Relaxed structures from a DFT study of interstitial Fe in Dy2O3 (Ia-3)

They can include metastable forms and reference structures, such as a clean host or a free molecule. Learned potentials proposed many of the starting structures, and made any amorphous part.

A periodic cell (Dy32FeO48, atomic moments summing to 2.1 μB), relaxed in r2SCAN:
81
Lattice="0 0 -10.5989 0 10.5989 0 10.5989 0 0" pbc="T T T"
Dy 2.645 2.963 -10.593
Dy 5.305 5.269 -10.589
Dy 10.591 5.276 -10.585
Dy 5.299 10.562 -10.587
Dy 10.59 10.566 -10.583
O 3.8 1.347 -9.55
O 6.779 3.883 -9.566
O 1.508 6.63 -9.547
O 9.11 9.178 -9.504
O 9.546 1.48 -9.228
O 1.04 3.768 -9.218
O 6.385 6.753 -9.2
O 4.227 9.074 -9.233
O 6.652 1.037 -9.1
O 3.92 4.231 -9.099
O 9.204 6.359 -9.107
O 1.38 9.543 -9.105
Dy 5.281 2.624 -8.288
Dy 0.058 7.904 -8.265
Dy 8.265 0.026 -7.952
Dy 7.621 5.21 -7.928
Dy 2.304 5.254 -7.934
Fe 7.958 7.912 -7.947
Dy 2.984 10.58 -7.948
Dy 0.007 2.611 -7.595
Dy 5.238 7.926 -7.615
O 1.367 1.005 -6.784
O 9.234 4.196 -6.783
O 3.909 6.292 -6.776
O 6.68 9.478 -6.776
O 4.249 1.466 -6.664
O 6.342 3.758 -6.656
O 9.503 9.081 -6.683
O 1.067 6.759 -6.648
O 6.773 6.651 -6.373
O 9.107 1.351 -6.318
O 1.49 3.888 -6.332
O 3.783 9.202 -6.337
Dy 2.643 2.271 -5.287
Dy 7.95 2.953 -5.276
Dy 5.295 5.267 -5.297
Dy 10.586 5.274 -5.3
Dy 2.651 7.57 -5.278
Dy 5.294 10.559 -5.293
Dy 10.585 10.562 -5.294
Dy 7.954 8.236 -5.236
O 6.783 1.34 -4.255
O 3.8 3.894 -4.251
O 9.103 6.624 -4.218
O 1.491 9.192 -4.248
O 1.032 1.458 -3.92
O 9.553 3.772 -3.914
O 4.256 6.757 -3.918
O 6.321 9.079 -3.909
O 3.921 1.007 -3.799
O 6.667 4.22 -3.793
O 1.373 6.308 -3.795
O 9.229 9.519 -3.781
Dy 5.29 2.619 -2.988
Dy 0.008 7.91 -2.978
Dy 2.99 5.263 -2.64
Dy 8.29 5.253 -2.634
Dy 2.296 10.569 -2.643
Dy 7.598 10.579 -2.65
Dy 10.595 2.617 -2.296
Dy 5.28 7.924 -2.305
O 9.219 1.013 -1.49
O 1.367 4.227 -1.482
O 6.656 6.314 -1.505
O 3.915 9.528 -1.488
O 6.333 1.464 -1.372
O 4.255 3.777 -1.363
O 9.567 6.751 -1.377
O 1.032 9.075 -1.364
O 6.784 9.209 -1.064
O 1.485 1.341 -1.032
O 9.105 3.893 -1.028
O 3.797 6.641 -1.037
Dy 7.934 7.595 -0.053
Dy 7.934 2.28 -0.006
Dy 2.639 8.264 -0.005

A periodic cell (Dy32FeO48, charge -1, atomic moments summing to 1.3 μB), relaxed in r2SCAN with forces of up to 0.21 eV/Å left:
81
Lattice="0 0 -10.5989 0 10.5989 0 10.5989 0 0" pbc="T T T"
Dy 7.929 2.301 -10.563
Dy 2.646 2.999 -10.571
Dy 0.006 5.297 -10.562
Dy 5.292 5.302 -10.58
Dy 7.94 7.61 -10.567
Dy 2.628 8.273 -10.562
Dy 5.266 10.595 -10.565
Dy 10.585 10.597 -10.547
O 3.769 1.366 -9.512
O 6.796 3.939 -9.533
O 1.496 6.653 -9.5
O 9.078 9.235 -9.51
O 9.531 1.5 -9.191
O 1.042 3.795 -9.196
O 6.329 6.809 -9.216
O 4.216 9.1 -9.2
O 6.662 1.007 -9.127
O 3.907 4.293 -9.134
O 9.229 6.352 -9.085
O 1.346 9.534 -9.069
Dy 5.305 2.638 -8.299
Dy 10.582 7.944 -8.251
Dy 8.24 0.041 -7.885
Dy 2.336 5.265 -7.883
Dy 7.604 5.334 -7.923
Dy 2.944 10.586 -7.903
Dy 10.566 2.655 -7.585
Dy 5.287 7.98 -7.59
O 1.295 1.022 -6.775
O 9.207 4.258 -6.778
O 3.91 6.412 -6.77
O 6.675 9.524 -6.771
O 4.054 1.438 -6.604
O 6.395 3.989 -6.63
O 1.031 6.797 -6.636
O 9.54 9.1 -6.635
O 9.134 1.365 -6.3
O 1.414 3.93 -6.305
O 6.811 6.74 -6.347
O 3.804 9.24 -6.314
Fe 5.093 2.84 -5.818
Dy 5.386 0.057 -5.308
Dy 2.511 2.316 -5.263
Dy 7.919 2.929 -5.3
Dy 10.556 5.305 -5.274
Dy 5.293 5.417 -5.27
Dy 2.629 7.639 -5.279
Dy 7.941 8.299 -5.26
Dy 10.568 10.58 -5.254
O 3.847 3.891 -4.277
O 9.08 6.671 -4.213
O 1.483 9.224 -4.211
O 6.89 1.343 -4.067
O 0.975 1.458 -3.857
O 9.554 3.797 -3.894
O 4.192 6.836 -3.874
O 6.352 9.092 -3.88
O 3.917 1.041 -3.757
O 6.667 4.264 -3.772
O 1.357 6.329 -3.777
O 9.231 9.531 -3.742
Dy -0.001 7.932 -2.951
Dy 5.317 2.63 -2.94
Dy 2.301 0.003 -2.618
Dy 2.993 5.289 -2.64
Dy 8.28 5.284 -2.626
Dy 7.624 10.56 -2.561
Dy 10.571 2.648 -2.26
Dy 5.279 7.962 -2.275
O 1.368 4.257 -1.473
O 6.664 6.353 -1.482
O 3.897 9.54 -1.457
O 9.223 1.038 -1.432
O 4.242 3.811 -1.36
O 6.329 1.477 -1.305
O 9.549 6.788 -1.336
O 1.025 9.096 -1.328
O 1.484 1.37 -1.004
O 9.095 3.928 -1.003
O 3.778 6.66 -1.026
O 6.753 9.205 -0.978

A periodic cell (Dy32FeO48, charge +2, atomic moments summing to 3.8 μB), relaxed in r2SCAN with forces of up to 0.12 eV/Å left:
81
Lattice="0 0 -10.5989 0 10.5989 0 10.5989 0 0" pbc="T T T"
Dy 0.013 0.037 -10.578
Dy 5.288 0.019 -10.584
Dy 7.934 2.321 -10.593
Dy 2.674 2.992 -10.592
Dy 5.32 5.293 -10.585
Dy 10.595 5.277 -10.578
Dy 7.921 7.604 -10.575
Dy 2.687 8.309 -10.576
O 3.797 1.379 -9.524
O 6.811 3.936 -9.526
O 1.488 6.684 -9.547
O 9.12 9.229 -9.547
O 9.552 1.507 -9.234
O 1.057 3.807 -9.234
O 6.351 6.79 -9.202
O 4.256 9.121 -9.201
O 6.676 1.049 -9.094
O 3.932 4.264 -9.094
O 9.229 6.346 -9.104
O 1.379 9.567 -9.105
Dy 0.004 7.956 -8.4
Dy 5.304 2.657 -8.283
Dy 8.272 0.024 -7.975
Dy 2.336 5.29 -7.976
Dy 2.977 0.009 -7.921
Dy 7.63 5.305 -7.921
Dy 0.005 2.657 -7.645
Dy 5.304 7.956 -7.616
O 1.338 1.06 -6.757
O 9.27 4.253 -6.757
O 3.922 6.352 -6.785
O 6.685 9.56 -6.787
O 4.258 1.504 -6.663
O 6.349 3.81 -6.663
O 1.023 6.804 -6.624
O 9.583 9.109 -6.624
O 9.053 1.403 -6.377
O 1.555 3.912 -6.379
O 6.777 6.676 -6.312
O 3.83 9.236 -6.312
Fe 0.004 7.957 -5.454
Dy 5.299 0.042 -5.288
Dy 2.693 2.308 -5.297
Dy 7.915 3.006 -5.297
Dy 5.308 5.272 -5.287
Dy 2.817 7.585 -5.265
Dy 7.791 8.328 -5.266
Dy 10.513 0.236 -5.218
Dy 0.094 5.078 -5.219
O 9.29 6.757 -4.441
O 1.316 9.155 -4.442
O 6.81 1.379 -4.237
O 3.797 3.934 -4.236
O 1.063 1.54 -3.889
O 9.545 3.774 -3.889
O 4.312 6.783 -3.891
O 6.296 9.13 -3.891
O 3.925 1.045 -3.79
O 6.683 4.27 -3.79
O 1.397 6.388 -3.781
O 9.211 9.522 -3.78
Dy 5.305 2.656 -2.97
Dy 0.005 7.956 -2.813
Dy 2.313 0.022 -2.631
Dy 7.597 0.009 -2.611
Dy 3.011 5.306 -2.61
Dy 8.295 5.292 -2.631
Dy 5.304 7.957 -2.259
Dy 0.004 2.657 -2.247
O 9.237 1.045 -1.485
O 1.371 4.269 -1.486
O 6.692 6.341 -1.489
O 3.916 9.573 -1.488
O 6.342 1.504 -1.357
O 4.265 3.809 -1.357
O 9.521 6.771 -1.359
O 1.086 9.142 -1.359
O 1.53 1.369 -1.054
O 9.079 3.946 -1.053
O 3.818 6.682 -1.012
O 6.79 9.231 -1.012

A periodic cell (Dy32FeO48, charge +1, atomic moments summing to 2.9 μB), relaxed in r2SCAN with forces of up to 0.29 eV/Å left:
81
Lattice="0 0 -10.5989 0 10.5989 0 10.5989 0 0" pbc="T T T"
Dy 0.016 0.034 -10.577
Dy 5.292 0.017 -10.589
Dy 7.943 2.322 -10.594
Dy 2.665 2.992 -10.595
Dy 5.315 5.297 -10.589
Dy 10.592 5.279 -10.577
Dy 7.931 7.608 -10.579
Dy 2.676 8.305 -10.579
O 1.492 6.678 -9.554
O 9.117 9.235 -9.554
O 3.8 1.379 -9.532
O 6.807 3.935 -9.532
O 9.551 1.51 -9.223
O 1.056 3.803 -9.224
O 6.348 6.796 -9.208
O 4.26 9.117 -9.208
O 6.676 1.05 -9.095
O 3.932 4.263 -9.095
O 9.227 6.346 -9.096
O 1.381 9.568 -9.096
Dy 0.005 7.957 -8.364
Dy 5.304 2.657 -8.283
Dy 8.278 0.015 -7.959
Dy 2.33 5.299 -7.959
Dy 2.987 0.007 -7.927
Dy 7.621 5.307 -7.926
Dy 0.005 2.657 -7.62
Dy 5.304 7.956 -7.609
O 1.357 1.055 -6.772
O 9.251 4.258 -6.772
O 3.941 6.345 -6.789
O 6.667 9.568 -6.789
O 4.255 1.509 -6.661
O 6.352 3.805 -6.661
O 1.071 6.812 -6.66
O 9.537 9.1 -6.66
O 9.073 1.392 -6.361
O 1.534 3.922 -6.361
O 6.789 6.676 -6.32
O 3.819 9.237 -6.32
Fe 0.006 7.957 -5.454
Dy 5.298 0.032 -5.287
Dy 10.554 0.13 -5.254
Dy 2.672 2.316 -5.292
Dy 7.936 2.998 -5.292
Dy 0.053 5.185 -5.253
Dy 5.311 5.282 -5.287
Dy 2.768 7.596 -5.273
Dy 7.841 8.317 -5.273
O 9.215 6.74 -4.319
O 1.392 9.172 -4.319
O 6.804 1.381 -4.238
O 3.804 3.933 -4.238
O 1.054 1.519 -3.907
O 9.553 3.795 -3.907
O 4.3 6.782 -3.897
O 6.308 9.13 -3.897
O 3.922 1.048 -3.79
O 6.685 4.266 -3.79
O 1.389 6.372 -3.781
O 9.219 9.542 -3.781
Dy 5.303 2.657 -2.973
Dy 0.004 7.956 -2.833
Dy 2.3 -0.001 -2.65
Dy 7.604 0.009 -2.622
Dy 3.004 5.305 -2.623
Dy 8.307 5.315 -2.649
Dy 0.005 2.657 -2.279
Dy 5.304 7.956 -2.274
O 9.236 1.05 -1.483
O 1.372 4.265 -1.483
O 6.687 6.345 -1.488
O 3.921 9.567 -1.489
O 6.345 1.505 -1.359
O 4.263 3.81 -1.359
O 9.531 6.773 -1.334
O 1.077 9.139 -1.335
O 1.518 1.375 -1.056
O 9.089 3.939 -1.055
O 3.814 6.679 -1.021
O 6.793 9.234 -1.02

A periodic cell (Dy32FeO48, atomic moments summing to 2 μB), relaxed in r2SCAN with forces of up to 0.16 eV/Å left:
81
Lattice="0 0 -10.5989 0 10.5989 0 10.5989 0 0" pbc="T T T"
Dy 2.643 2.975 -10.597
O 3.916 1.413 -9.636
O 6.793 3.95 -9.581
O 1.498 6.668 -9.582
O 9.083 9.228 -9.584
O 9.508 1.579 -9.277
O 1.045 3.848 -9.253
O 4.292 9.088 -9.27
O 6.347 6.8 -9.249
O 1.322 9.422 -9.234
O 6.685 1.049 -9.13
O 3.933 4.266 -9.119
O 9.211 6.315 -9.142
Dy 5.339 2.686 -8.328
Dy 10.55 7.872 -8.285
Fe 0.942 0.019 -7.975
Dy 3.314 0.016 -7.971
Dy 8.318 0.017 -7.97
Dy 2.319 5.317 -7.971
Dy 7.593 5.317 -7.97
Dy 10.55 2.762 -7.656
Dy 5.338 7.946 -7.611
O 9.21 4.317 -6.797
O 3.933 6.366 -6.82
O 6.684 9.583 -6.812
O 1.319 1.212 -6.709
O 4.289 1.544 -6.671
O 6.346 3.833 -6.69
O 1.044 6.786 -6.688
O 9.508 9.054 -6.662
O 9.082 1.406 -6.356
O 1.498 3.968 -6.359
O 6.793 6.683 -6.357
O 3.914 9.22 -6.305
Dy 5.345 0.026 -5.284
Dy 10.551 0.005 -5.253
Dy 2.655 2.356 -5.289
Dy 7.948 3.021 -5.313
Dy 0.011 5.322 -5.302
Dy 5.288 5.321 -5.315
Dy 2.643 7.657 -5.344
Dy 7.938 8.287 -5.305
O 6.815 1.406 -4.255
O 3.805 3.955 -4.266
O 9.104 6.683 -4.264
O 1.488 9.251 -4.262
O 4.248 6.821 -3.957
O 1.05 1.514 -3.932
O 9.555 3.822 -3.946
O 6.347 9.128 -3.937
O 3.938 1.079 -3.814
O 6.664 4.282 -3.821
O 1.382 6.368 -3.82
O 9.218 9.553 -3.797
Dy 5.302 2.677 -3
Dy 0.007 7.954 -3.007
Dy 2.32 0.019 -2.671
Dy 7.608 0.018 -2.672
Dy 2.993 5.317 -2.669
Dy 8.287 5.317 -2.67
Dy 0.006 2.68 -2.335
Dy 5.302 7.957 -2.342
O 9.217 1.083 -1.544
O 1.381 4.265 -1.522
O 6.664 6.352 -1.52
O 3.938 9.556 -1.527
O 6.347 1.506 -1.406
O 4.248 3.813 -1.384
O 9.555 6.812 -1.395
O 1.05 9.12 -1.41
O 1.487 1.383 -1.08
O 9.104 3.952 -1.075
O 3.806 6.679 -1.074
O 6.817 9.227 -1.089
Dy 5.347 0.008 -0.058
Dy 10.55 0.029 -0.09
Dy 2.657 8.279 -0.054
Dy 7.938 2.347 -0.036
Dy 0.013 5.312 -0.039
Dy 5.288 5.312 -0.024
Dy 7.948 7.612 -0.028

A periodic cell (Dy32FeO48, charge +1, atomic moments summing to 2.9 μB), relaxed in r2SCAN with forces of up to 0.11 eV/Å left:
81
Lattice="0 0 -10.5989 0 10.5989 0 10.5989 0 0" pbc="T T T"
O 3.823 1.395 -9.582
O 6.815 3.934 -9.58
O 1.516 6.679 -9.583
O 9.109 9.229 -9.559
O 1.049 3.831 -9.252
O 6.661 1.089 -9.155
O 9.639 1.412 -9.194
O 6.347 6.807 -9.247
O 4.286 9.129 -9.249
O 3.935 4.272 -9.131
O 9.223 6.318 -9.145
O 1.396 9.544 -9.122
Dy 5.306 2.69 -8.319
Dy 0 7.851 -8.333
Fe 0.187 0.014 -7.968
Dy 3.102 0.017 -7.97
Dy 8.164 0.017 -7.97
Dy 2.338 5.317 -7.971
Dy 7.597 5.317 -7.97
Dy 10.597 2.78 -7.609
Dy 5.304 7.943 -7.62
O 1.395 1.09 -6.819
O 9.223 4.313 -6.797
O 3.935 6.36 -6.809
O 6.661 9.544 -6.787
O 4.284 1.506 -6.691
O 6.347 3.828 -6.693
O 1.048 6.801 -6.69
O 9.641 9.221 -6.748
O 9.109 1.403 -6.381
O 1.515 3.955 -6.36
O 6.815 6.701 -6.36
O 3.824 9.24 -6.357
Dy 5.305 0.007 -5.291
Dy 2.69 2.347 -5.31
Dy 7.949 3.017 -5.318
Dy 0.015 5.321 -5.295
Dy 5.318 5.331 -5.311
Dy 2.655 7.632 -5.319
Dy 7.972 8.317 -5.322
Dy 10.579 0.068 -5.192
O 6.81 1.386 -4.278
O 3.826 3.949 -4.277
O 9.118 6.697 -4.28
O 1.501 9.264 -4.273
O 6.378 9.103 -3.951
O 1.091 1.549 -3.933
O 9.564 3.817 -3.946
O 4.261 6.822 -3.948
O 3.954 1.071 -3.815
O 6.686 4.278 -3.824
O 1.39 6.363 -3.821
O 9.233 9.565 -3.804
Dy 5.323 2.68 -3.007
Dy 0.021 7.947 -3.013
Dy 2.35 0.018 -2.671
Dy 7.601 0.018 -2.671
Dy 3.012 5.317 -2.67
Dy 8.301 5.318 -2.671
Dy 0.02 2.687 -2.328
Dy 5.323 7.954 -2.334
O 9.232 1.068 -1.536
O 1.39 4.27 -1.524
O 6.686 6.355 -1.517
O 3.953 9.565 -1.526
O 6.378 1.532 -1.391
O 4.262 3.814 -1.393
O 9.565 6.817 -1.396
O 1.092 9.085 -1.408
O 1.5 1.369 -1.068
O 9.118 3.938 -1.061
O 3.826 6.686 -1.064
O 6.81 9.249 -1.063
Dy 5.305 0.029 -0.051
Dy 10.578 10.566 -0.149
Dy 7.971 2.318 -0.019
Dy 2.656 3.001 -0.024
Dy 0.017 5.311 -0.047
Dy 5.317 5.304 -0.028
Dy 7.949 7.616 -0.025
Dy 2.691 8.287 -0.03

A periodic cell (Dy64FeO96, charge +2, atomic moments summing to 3.9 μB), relaxed in r2SCAN:
161
Lattice="-10.5989 -10.5989 0 -10.5989 0 -10.5989 0 -10.5989 -10.5989" pbc="T T T"
O -12.332 -12.057 -19.935
O -14.746 -14.333 -19.833
O -17.266 -16.927 -19.712
Dy -13.556 -16.087 -18.605
Fe -13.249 -13.249 -18.548
Dy -12.941 -10.41 -18.492
Dy -16.027 -13.238 -18.245
Dy -10.573 -7.929 -18.193
O -14.501 -11.731 -17.466
O -17.24 -14.873 -17.389
O -9.232 -9.57 -17.384
O -16.954 -19.701 -17.279
O -14.841 -17.393 -17.281
O -11.751 -12.164 -17.263
O -14.166 -14.44 -17.161
O -19.696 -17.272 -16.942
O -12.061 -9.198 -16.892
Dy -13.234 -18.226 -15.885
Dy -15.897 -15.926 -15.887
Dy -18.546 -13.594 -15.885
Dy -10.582 -10.6 -15.875
Dy -7.946 -8.293 -15.901
Dy -13.241 -12.892 -15.717
O -14.409 -19.82 -14.861
O -17.361 -17.25 -14.892
O -14.406 -9.233 -14.876
O -12.106 -14.533 -14.815
O -9.101 -11.974 -14.849
O -11.642 -17.398 -14.524
O -16.904 -14.408 -14.541
O -14.885 -12.073 -14.509
O -9.564 -9.111 -14.532
O -11.633 -6.786 -14.52
O -14.518 -16.935 -14.415
O -19.808 -14.854 -14.411
O -9.231 -14.864 -14.401
O -11.959 -11.643 -14.366
O -6.676 -9.538 -14.405
Dy -15.896 -18.549 -13.593
Dy -10.573 -13.262 -13.562
Dy -18.199 -15.895 -13.252
Dy -2.991 -10.588 -13.275
Dy -12.893 -5.324 -13.27
Dy -12.908 -15.909 -13.223
Dy -13.604 -10.574 -13.227
Dy -8.288 -10.59 -13.245
Dy -10.602 -18.547 -12.904
Dy -15.909 -13.245 -12.888
Dy -5.325 -13.235 -12.935
Dy -10.598 -7.948 -12.903
O -11.979 -20.161 -12.082
O -9.222 -16.959 -12.092
O -14.528 -14.848 -12.098
O -17.288 -11.644 -12.086
O -6.667 -11.633 -12.097
O -11.976 -9.544 -12.099
O -9.23 -6.324 -12.086
O -11.637 -14.41 -11.958
O -20.192 -12.09 -11.957
O -9.552 -12.085 -11.971
O -14.864 -9.112 -11.977
O -4.256 -9.099 -11.973
O -6.349 -6.789 -11.986
O -11.613 -3.825 -11.989
O -17.408 -14.52 -11.654
O -3.792 -11.965 -11.682
O -9.107 -9.217 -11.65
O -12.088 -17.276 -11.637
O -6.797 -14.523 -11.648
O -14.408 -11.968 -11.642
O -12.091 -6.666 -11.621
Dy -13.257 -3.006 -10.78
Dy -10.601 -21.17 -10.611
Dy -7.952 -18.204 -10.596
Dy -15.898 -15.889 -10.601
Dy -10.596 -15.897 -10.59
Dy -13.244 -13.586 -10.593
Dy -18.55 -12.903 -10.612
Dy -7.966 -12.905 -10.613
Dy -15.904 -10.607 -10.593
Dy -10.603 -10.596 -10.597
Dy -5.298 -10.591 -10.606
Dy -13.252 -8.312 -10.612
Dy -2.665 -8.271 -10.612
Dy -7.946 -7.605 -10.608
Dy -10.579 -5.31 -10.597
O -9.095 -14.526 -9.551
O -12.093 -11.968 -9.554
O -17.4 -9.225 -9.556
O -6.794 -9.225 -9.564
O -14.437 -6.701 -9.605
O -3.812 -6.659 -9.56
O -9.094 -3.93 -9.537
O -9.543 -17.395 -9.218
O -14.854 -14.397 -9.23
O -16.966 -12.099 -9.228
O -6.364 -12.095 -9.244
O -11.651 -9.101 -9.226
O -1.057 -9.104 -9.217
O -9.554 -6.795 -9.226
O -11.965 -14.851 -9.099
O -9.231 -11.638 -9.11
O -14.534 -9.557 -9.103
O -3.943 -9.514 -9.09
O -6.678 -6.336 -9.114
O -9.257 -1.025 -9.109
O -11.996 -4.167 -9.031
Dy -10.597 -13.245 -8.288
Dy -15.924 -7.969 -8.305
Dy -5.318 -7.922 -8.289
Dy -10.47 -2.66 -8.253
Dy -8.29 -15.901 -7.951
Dy -7.624 -10.576 -7.963
Dy -2.988 -5.294 -7.951
Dy -18.207 -10.597 -7.948
Dy -12.91 -10.604 -7.947
Dy -8.274 -5.322 -7.935
Dy -10.58 -7.976 -7.609
Dy -5.301 -2.653 -7.61
O -14.532 -11.646 -6.799
O -9.221 -9.562 -6.784
O -11.956 -6.385 -6.809
O -1.364 -6.341 -6.795
O -6.668 -4.261 -6.789
O -9.531 -14.399 -6.671
O -11.643 -12.1 -6.669
O -6.344 -9.103 -6.673
O -4.248 -6.798 -6.672
O -9.535 -3.804 -6.654
O -6.804 -11.969 -6.362
O -12.087 -9.239 -6.338
O -9.104 -6.674 -6.335
O -3.805 -3.93 -6.345
O -6.804 -1.372 -6.348
Dy -10.593 -15.89 -5.306
Dy -13.253 -12.911 -5.306
Dy -15.902 -10.601 -5.309
Dy -10.599 -10.608 -5.298
Dy -5.32 -10.588 -5.301
Dy -7.953 -8.293 -5.291
Dy -2.647 -7.586 -5.287
Dy -10.601 -5.308 -5.292
Dy -5.295 -5.303 -5.301
Dy -7.933 -2.993 -5.286
O -1.49 -3.93 -4.256
O -9.089 -11.977 -4.244
O -6.792 -6.682 -4.248
O -9.549 -9.109 -3.912
O -6.346 -3.813 -3.927
O -4.262 -1.488 -3.94
O -11.969 -11.65 -3.801
O -6.668 -9.575 -3.812
O -3.922 -6.354 -3.799
Dy -10.589 -13.252 -3.01
Dy -5.301 -7.95 -2.995
Dy -7.61 -5.308 -2.654
Dy -8.298 -10.603 -2.647
O -3.939 -4.256 -1.533
O -6.335 -6.787 -1.367
O -9.136 -9.247 -1.006
Dy -5.317 -5.298 -0.024

A periodic cell (Dy64FeO96, charge +4, atomic moments summing to 2 μB), relaxed in r2SCAN with forces of up to 0.14 eV/Å left:
161
Lattice="-10.5989 -10.5989 0 -10.5989 0 -10.5989 0 -10.5989 -10.5989" pbc="T T T"
O -12.369 -12.072 -19.87
O -17.258 -16.902 -19.722
O -14.577 -14.11 -19.715
Dy -13.551 -16.124 -18.559
Fe -13.249 -13.249 -18.548
Dy -12.946 -10.374 -18.538
Dy -16.14 -13.294 -18.274
Dy -10.572 -7.937 -18.187
O -14.409 -11.96 -17.781
O -17.265 -14.923 -17.368
O -11.922 -12.391 -17.382
O -9.239 -9.596 -17.374
O -16.948 -19.682 -17.282
O -14.835 -17.384 -17.27
O -14.126 -14.425 -17.228
O -19.709 -17.29 -16.934
O -12.077 -9.246 -16.884
Dy -13.227 -18.238 -15.872
Dy -15.939 -15.974 -15.857
Dy -18.564 -13.61 -15.869
Dy -7.94 -8.301 -15.904
Dy -10.556 -10.556 -15.82
Dy -13.26 -12.974 -15.693
O -14.408 -19.818 -14.856
O -17.376 -17.265 -14.877
O -9.107 -11.968 -14.852
O -14.428 -9.242 -14.897
O -12.116 -14.555 -14.813
O -14.905 -12.082 -14.562
O -11.636 -17.391 -14.534
O -16.905 -14.426 -14.54
O -9.578 -9.119 -14.532
O -11.641 -6.792 -14.504
O -14.527 -16.946 -14.408
O -19.81 -14.858 -14.4
O -9.233 -14.858 -14.404
O -11.974 -11.668 -14.425
O -6.682 -9.541 -14.405
Dy -15.898 -18.565 -13.577
Dy -10.575 -13.268 -13.563
Dy -2.981 -10.579 -13.285
Dy -12.893 -5.322 -13.252
Dy -18.193 -15.893 -13.242
Dy -12.917 -15.919 -13.212
Dy -13.604 -10.576 -13.245
Dy -8.277 -10.598 -13.232
Dy -10.599 -18.532 -12.919
Dy -15.91 -13.25 -12.895
Dy -5.323 -13.23 -12.934
Dy -10.605 -7.959 -12.898
O -11.97 -20.15 -12.089
O -9.216 -16.957 -12.092
O -14.535 -14.847 -12.102
O -17.286 -11.639 -12.097
O -6.665 -11.639 -12.093
O -11.982 -9.548 -12.117
O -9.229 -6.322 -12.081
O -11.639 -14.413 -11.963
O -20.191 -12.072 -11.957
O -9.561 -12.086 -11.982
O -14.855 -9.107 -11.993
O -4.262 -9.107 -11.963
O -6.357 -6.794 -11.98
O -11.592 -3.817 -11.935
O -17.411 -14.515 -11.651
O -14.406 -11.966 -11.673
O -3.782 -11.943 -11.683
O -9.104 -9.216 -11.656
O -12.088 -17.279 -11.641
O -6.791 -14.53 -11.645
O -12.069 -6.657 -11.6
Dy -13.237 -2.925 -10.803
Dy -10.511 -5.344 -10.651
Dy -7.958 -18.197 -10.593
Dy -15.895 -15.889 -10.595
Dy -10.603 -15.896 -10.591
Dy -13.245 -13.583 -10.595
Dy -18.532 -12.888 -10.628
Dy -7.992 -12.919 -10.623
Dy -15.893 -10.6 -10.603
Dy -10.608 -10.603 -10.597
Dy -5.306 -10.594 -10.601
Dy -13.247 -8.31 -10.615
Dy -2.672 -8.26 -10.625
Dy -7.93 -7.623 -10.599
O -12.099 -11.966 -9.554
O -17.387 -9.208 -9.563
O -6.793 -9.235 -9.555
O -14.421 -6.653 -9.613
O -3.815 -6.661 -9.558
O -9.099 -14.535 -9.545
O -9.129 -3.918 -9.531
O -6.397 -12.122 -9.257
O -9.549 -17.415 -9.215
O -14.853 -14.399 -9.232
O -16.959 -12.088 -9.236
O -11.651 -9.098 -9.236
O -1.063 -9.114 -9.227
O -9.551 -6.787 -9.231
O -11.966 -14.854 -9.101
O -9.239 -11.64 -9.114
O -14.532 -9.534 -9.111
O -3.951 -9.509 -9.08
O -6.68 -6.34 -9.109
O -9.232 -0.977 -9.128
O -12.088 -3.94 -8.719
Dy -10.605 -13.246 -8.283
Dy -15.925 -7.962 -8.31
Dy -5.319 -7.912 -8.278
Dy -10.357 -2.606 -8.224
Dy -18.181 -10.581 -7.95
Dy -7.637 -10.577 -7.968
Dy -2.984 -5.294 -7.952
Dy -8.316 -15.917 -7.948
Dy -12.915 -10.604 -7.946
Dy -8.261 -5.321 -7.93
Dy -10.58 -7.987 -7.62
Dy -5.293 -2.653 -7.615
O -14.531 -11.643 -6.797
O -9.218 -9.558 -6.789
O -11.947 -6.39 -6.818
O -1.366 -6.365 -6.787
O -6.66 -4.259 -6.783
O -9.538 -14.409 -6.662
O -11.644 -12.098 -6.665
O -6.347 -9.111 -6.667
O -4.247 -6.8 -6.662
O -9.502 -3.777 -6.641
O -6.769 -11.981 -6.367
O -6.799 -1.364 -6.352
O -12.083 -9.238 -6.34
O -9.105 -6.663 -6.343
O -3.799 -3.933 -6.343
Dy -13.252 -12.914 -5.303
Dy -15.894 -10.602 -5.307
Dy -10.602 -10.608 -5.302
Dy -7.968 -8.275 -5.299
Dy -2.651 -7.589 -5.283
Dy -10.592 -5.305 -5.297
Dy -5.29 -5.296 -5.301
Dy -0.005 -5.299 -5.295
Dy -7.907 -2.979 -5.275
Dy -5.389 -10.555 -5.246
O -9.086 -11.983 -4.247
O -6.794 -6.682 -4.241
O -1.492 -3.933 -4.225
O -9.541 -9.104 -3.917
O -6.338 -3.812 -3.915
O -4.259 -1.485 -3.935
O -11.962 -11.651 -3.796
O -6.67 -9.577 -3.817
O -3.916 -6.351 -3.781
Dy -10.587 -13.248 -3.003
Dy -5.293 -7.939 -3
Dy -8.305 -10.605 -2.656
Dy -7.621 -5.301 -2.665
O -3.924 -4.231 -1.473
O -6.32 -6.78 -1.366
O -9.121 -9.232 -1.02
Dy -5.341 -5.342 -0.077
Dy -10.558 -10.524 -0.041
